As measured, unstrained Nb (Im-3m) has a volume of 18.07 Å³/atom (diffraction). According to SevenNet-l3i5 (machine-learned potential), niobium (ε_biax = +1% in the (001) plane) has a volume per atom of 18.4 Å^3/atom.
Experiment gives MgO (Fm-3m) at ambient pressure a volume of 9.35 Å³/atom (300 K, diffraction). According to GGA-PBEsol, h-BN-type magnesium oxide (under an applied pressure of 16 GPa) has a volume per atom of 10.0 Å^3/atom.
According to GGA-PBEsol, NaCuCr2F8 in Immm, no. 71 has a volume per atom of 12.4 Å^3/atom.
At the GGA-PBEsol level, ordered SnHf0.5Ti0.5O3 in Fm-3m, no. 225 shows a volume per atom of 12.8 Å^3/atom.